With revPBE+D3, we obtain for chalcopyrite cadmium germanium arsenide (space group I4̄2d, tetragonal) a longitudinal sound velocity of 4.16 km s⁻¹, a transverse sound velocity vt of 2.19 km s⁻¹ and a Debye characteristic temperature of 247 K. Measurements on it find a longitudinal speed of sound of 3.78 km/s and a Debye temperature of 253 K (single crystal).
Calculations on phenakite (beryllium silicate) with B3LYP yield a ΔHf of -3.07 eV/atom. Measurements on it find a formation enthalpy of -2149.3 kJ/mol (298.15 K).
Calculations on orthorhombic RhLa (space group Cmcm, orthorhombic) with HSE06+D3 yield a lattice parameter a of 3.893 Å, a unit cell dimension b of 10.904 Å and a lattice parameter c of 4.130 Å.
Calculations on rhombohedral Bi2Se3 (space group R-3m) with r2SCAN0, Reuss's bound, as under hydrostatic pressure yield a bulk modulus K of 21 GPa. When Bi2Se3 (R-3m) is measured, the bulk modulus is 32.9 GPa (powder, equation-of-state fit).
With DFT-PBEsol, we obtain for rhombohedral thorium(IV) nitride (space group R3̄m, rhombohedral) a lattice parameter a of 3.856 Å and a lattice parameter c of 26.953 Å. Measurements on it find a = 3.873, c = 27.384 Å (diffraction).
With r2SCAN-L, we obtain for monoclinic zinc diarsenide a theoretical direct band gap of 0.41 eV. Experiment gives ZnAs2 (P21/c) a band gap of 1.05 eV (a direct gap, at an unstated temperature, from exciton absorption spectra).
Calculations on CrLiGe₂O₆ pyroxene with revPBE yield a cell volume per atom of 11.6 Å^3/atom. As measured, it has a volume of 10.79 Å³/atom (295 K, diffraction).
With PBE0, we obtain for bixbyite indium oxide a rigidity modulus μ of the isotropic aggregate of 66.9 GPa, a polycrystalline elastic modulus E of 178 GPa, a ν_iso of 0.328, an elastic stiffness constant C11 of 262 GPa, an elastic stiffness constant C12 of 128 GPa and an elastic stiffness constant C13 of 128 GPa. Experiment gives In2O3 (phase not stated) a Young's modulus of 160.03 GPa (film, 298 K, crystallised by plasma bombardment at -800 V bias, on glass, 30 nm indentation depth, nanoindentation).
With PBE+D3, we obtain for portlandite (calcium hydroxide) a maximum phonon frequency at Γ with the non-analytical term correction of 3710 cm-1.
With RPBE, we obtain for orthorhombic Ag₂NbS₈P₂ (space group Pnma, orthorhombic) (remark: it relaxed far from the starting structure) a lattice parameter a of 14.370 Å, a unit cell dimension b of 27.168 Å and a lattice parameter c of 7.230 Å. Experiment gives Ag2NbS8P2 (Pnma) a = 12.219, b = 26.372, c = 6.752 Å (diffraction, on the paper's own axes).
Calculations on AlB2-type TaB2 (space group P6/mmm) with SCAN yield an elastic stiffness constant C33 of 436 GPa, an elastic stiffness constant C44 of 210 GPa and an elastic stiffness constant C66 of 241 GPa.
With LAK, we obtain for triclinic copper tungstate a site-resolved spin magnetic moment of Cu of 0.72 Bohr magnetons. In the lab, it shows an ordered moment of 0.67 μB (for Cu).
With G₀W₀@r2SCAN, plus r2SCAN's shift by spin-orbit coupling, we obtain for tetragonal WNa₃O₄Cl (space group P4/nmm, tetragonal) (on the r2SCAN structure) a theoretical direct band gap of 7.72 eV.
With rev-vdW-DF2, we obtain for spinel V₂FeO₄ a site-resolved spin magnetic moment of Fe of 3.07 Bohr magnetons and a site-resolved spin magnetic moment of V of 1.46 Bohr magnetons. When it is measured, the ordered moment is 0.85 μB (spinel, for V).
Calculations on tetragonal PbLi₂GeS₄ (space group I4̄2m, tetragonal) with PBE0 yield a theoretical direct band gap of 3.76 eV.
With rev-vdW-DF2, we obtain for calcium ferrite-type strontium indate a ΔHf of -2.13 eV/atom.
With B3LYP, we obtain for monoclinic Na₂Zn₃Se₄O₁₂ (space group C2/c, monoclinic) a theoretical bandgap energy of 5.52 eV.
Calculations on Rb2CuCl4 (space group Cmce) with r2SCAN0 yield a site-resolved spin magnetic moment of Cu of 0.71 Bohr magnetons.
Calculations on orthorhombic Re₂P (space group Pnma, orthorhombic) with rVV10 yield a cell volume per atom of 14.2 Å^3/atom. As measured, Re2P (Pnma) has a volume of 13.62 Å³/atom (diffraction).
With vdW-DF-cx, we obtain for paraelectric rubidium dihydrogen phosphate (space group I4̄2d, tetragonal) a ΔHf of -1.88 eV/atom. Measurements on it find a formation enthalpy of -1562.9 kJ/mol, or -2.0248 eV/atom (298 K).
Calculations on orthorhombic SnGaKSe₄ (space group I222, orthorhombic) (on the r2SCAN+rVV10 structure) with G₀W₀@r2SCAN, plus r2SCAN's shift by spin-orbit coupling yield a theoretical bandgap energy of 3.24 eV. As measured, SnGaKSe4 (β, monoclinic) has a band gap of 1.73 eV (composition K0.996Ga1.038Sn0.963Se4).
Calculations on NH4Cl (space group P-43m) with B3LYP yield a rigidity modulus μ of the isotropic aggregate of 10.5 GPa, a polycrystalline elastic modulus E of 27.1 GPa, a ν_iso of 0.286, an elastic stiffness constant C11 of 42.6 GPa, an elastic stiffness constant C12 of 10.4 GPa and an elastic stiffness constant C13 of 10.4 GPa.
Calculations on inverse Heusler CoFe₂Si (space group F4̄3m, cubic) with r2SCAN+rVV10 yield a ΔHf of -0.33 eV/atom.
With PBE+D3, we obtain for perovskite terbium manganite (remark: the highest of several in any direction) a LO(Γ) frequency of 666 cm-1.